diiron trioxide (#12), (100) surface by DFT (r2SCAN) → E$_{vac}$ − E$_{VBM}$ 5.8 eV; vs measured: Fe2O3 (hematite (alpha, corundum type), R-3c): ionisation energy = 6.6 eV (film, photoelectron spectroscopy)